{"compound": "FeAl₂O₄ spinel", "method": "DFT (LDA)", "calculated band gap Eg [eV]": 0.00}
{"compound": "K₂EuSiSe₅", "space_group": "P2₁/c, No. 14", "method": "r2SCAN+D3", "calculated band gap Eg [eV]": 0.45, "experiment": "band gap = 2.0 eV (monoclinic)"}
{"compound": "CsGdHgSe₃", "space_group": "Cmcm, No. 63", "system": "r2SCAN+rVV10 optimized structure", "method": "B3LYP", "calculated band gap Eg [eV]": 2.67, "experiment": "band gap = 2.53 eV (orthorhombic, single crystal, (001) face)"}
{"compound": "SrTa₂O₆", "space_group": "Pnma, No. 62", "system": "at the r2SCAN geometry", "method": "hybrid DFT (HSE06)", "calculated band gap Eg [eV]": 4.86, "experiment": "band gap = 4.4 eV (orthorhombic)"}
{"compound": "ilmenite-type CoTiO₃", "method": "HSEsol", "calculated band gap Eg [eV]": 3.53, "experiment": "band gap = 2.25 eV"}
{"compound": "CsErZnTe₃", "space_group": "Cmcm, No. 63", "method": "r2SCAN0", "remark": "4f levels left out", "calculated band gap Eg [eV]": 3.05, "experiment": "band gap = 2.12 eV (approximate value)"}
{"compound": "cubic perovskite CsCaCl3", "space_group": "Pm-3m", "system": "on the r2SCAN+rVV10 structure", "method": "r2SCAN0", "calculated band gap Eg [eV]": 7.99}
{"compound": "orthorhombic PdSe2", "space_group": "Pbca", "method": "BLYP", "remark": "it relaxed far from the starting structure", "calculated band gap Eg [eV]": 1.16, "experiment": "band gap = 0.4 eV (thermal gap)"}
{"compound": "pyrite-type NiSe2", "space_group": "Pa-3", "method": "HSE06+D3", "remark": "D3 may have made this false", "calculated band gap Eg [eV]": 0.96}
{"compound": "GdAlO₃ perovskite", "method": "optB86b-vdW", "calculated band gap Eg [eV]": 3.32, "experiment": "optical gap = 7.08 eV (host exciton energy)"}
{"compound": "Li₂In₂SiS₆", "space_group": "Cc, No. 9", "method": "hybrid DFT (HSE06)", "calculated band gap Eg [eV]": 3.32, "experiment": "band gap = 3.61 eV"}
{"compound": "pyrite-type RhSe2", "space_group": "Pa-3", "method": "hybrid DFT (HSE06)", "calculated band gap Eg [eV]": 0.00, "experiment": "RhSe2 (phase not stated): optical gap = 0.6 eV (298 K)"}
{"compound": "hexagonal Na₃Sb", "system": "r2SCAN+rVV10 optimized structure", "method": "mBJ", "calculated band gap Eg [eV]": 1.56, "experiment": "band gap = 1.1 eV (hexagonal, n-type photocathode)"}
{"compound": "hexagonal La2O2S", "space_group": "P-3m1", "method": "B3LYP", "calculated band gap Eg [eV]": 4.46}
{"compound": "Hg3AsS4Cl", "space_group": "P63mc", "system": "on the r2SCAN structure", "method": "G₀W₀@PBE", "calculated band gap Eg [eV]": 2.39, "experiment": "band gap = 2.41 eV (optical absorption)"}
{"compound": "t-ZrO₂", "method": "hybrid DFT (HSE06)", "calculated band gap Eg [eV]": 5.74, "experiment": "band gap = 5.8 eV (tetragonal)"}
{"compound": "wurtzite AlN", "method": "PBE0", "calculated band gap Eg [eV]": 6.35, "experiment": "band gap = 6.2 eV (wurtzite, 300 K, direct)"}
{"compound": "α-Cs₃Sb₂Cl₉", "space_group": "P321, No. 150", "method": "HSEsol", "calculated band gap Eg [eV]": 2.83, "experiment": "optical gap = 2.86 eV (single crystal, 295 K, UV-vis absorption edge)"}
{"compound": "Li3N", "space_group": "P6/mmm", "system": "on the r2SCAN structure", "method": "G₀W₀@r2SCAN", "calculated band gap Eg [eV]": 2.30, "experiment": "band gap = 2.2 eV (300 K)"}
{"compound": "PtS", "space_group": "P4₂/mmc, No. 131", "system": "at the r2SCAN geometry", "method": "HLE17", "calculated band gap Eg [eV]": 0.40, "experiment": "optical gap = 0.8 eV (tetragonal, B17, polycrystal)"}
{"compound": "rock-salt CrN", "space_group": "Fm3̄m, No. 225", "method": "B3LYP", "calculated band gap Eg [eV]": 1.70}
{"compound": "garnet-type Co₃Al₂Si₃O₁₂", "method": "B3LYP", "calculated band gap Eg [eV]": 4.80}
{"compound": "NbI₅", "space_group": "P1̄, No. 2", "method": "HSEsol", "calculated band gap Eg [eV]": 1.38, "experiment": "NbI5 (phase not stated): band gap = 1.0 eV"}
{"compound": "Al2SiO4(OH)2", "space_group": "Pnma", "method": "rVV10", "calculated band gap Eg [eV]": 5.07}